Computed values

crystal	symmetry	system	lab value	functional	remark	result
zinc-blende GeSi	#216	-	Si0.5Ge0.5 (alloy, amorphous): optical gap = 1.43 eV (film, hydrogenated a-Si,Ge:H, about 50 at.% Ge, magnetron sputtered, Tauc plot)	r²SCAN+rVV10	-	computed electronic band gap 0.7 eV
Nb$_3$C$_2$S$_2$	#164	-	-	r2SCAN	-	ρ$_{calc}$ 5.89 g/cm^3; formation energy with respect to competing phases 73 meV atom⁻¹; E$_{coh}$ 6.65 eV/atom; DOS at the Fermi level 0.49 per eV per atom
PbS	P63/mmc	-	PbS (Fm-3m): cohesive energy = 574.2 kJ/mol (298 K); PbS (galena, Fm-3m): density = 7.6 g/cm³	r2SCAN	-	ρ$_{calc}$ 7.36 g/cm^3; E$_{coh}$ 3.49 eV/atom
L12 Au$_3$Ag	#221	-	-	r2SCAN	-	total magnetic moment per atom 0.0 Bohr magnetons per atom
GaLiCs$_2$F$_6$	#164	-	-	r2SCAN	-	⁷Li nuclear quadrupole resonance frequency 0.054 MHz; ⁷Li QCC 0.108 MHz
PtI4	Cmmm	-	-	HSE06	-	computed electronic band gap 0.0 eV
Co2Si-type Ni$_2$Ge	-	-	-	r²SCAN, for the best-conducting or the mean polarisation	-	lowest plasmon resonance energy (max-conductivity or avg. polarization) 20.31 eV
GaGeTe	R-3m	-	-	HSE06	-	computed direct band gap 0.87 eV
CsCl-type IrYb	-	-	-	r2SCAN	the magnetic order is undecided	total magnetic moment per atom 0.3 Bohr magnetons per atom
BaLi$_2$GeO$_4$	#121	-	-	r2SCAN	-	ε$_{elec}$ from r2SCAN 3.18
Li$_2$Si$_4$O$_9$	#3	-	-	r²SCAN+rVV10	-	ρ$_{calc}$ 2.11 g/cm^3; formation energy with respect to competing phases 44 meV atom⁻¹; E$_{coh}$ 6.11 eV/atom
ZnPtSi	#62	-	-	r2SCAN	-	solar absorptance of a flat surface 23 %; LSPR quality factor −ε′/ε″ (λ = 633 nm) 2.34; reflectance R at λ = 633 nm 83 %; visible light transmittance of a film 10 nm thick 49 %
Na3PS4	I-43m	-	Na3PS4 (P-421c): band gap = 4.05 eV (powder, UV-vis diffuse reflectance)	DD-RSH-CAM	-	computed electronic band gap 4.5 eV
MgIn2Se4	P21/m	gap: HSE06, wavelength: 1550, thickness: 500	-	an independent-particle absorption spectrum (r²SCAN, shifted to HSE06's gap)	-	computed blueshift of the optical absorption onset from the electronic band gap 0.12 eV; real part of the complex refractive index at 1550 nm 2.54; birefringence Δn at 1550 nm 0.021
KNaI$_2$O$_6$	#7	-	-	r2SCAN	-	ρ$_{calc}$ 4.02 g/cm^3; formation energy with respect to competing phases 26 meV atom⁻¹; E$_{coh}$ 3.10 eV/atom
Na$_4$KCl$_5$	#87	-	-	r²SCAN+rVV10	-	ΔE$_f$ -2.2 eV/atom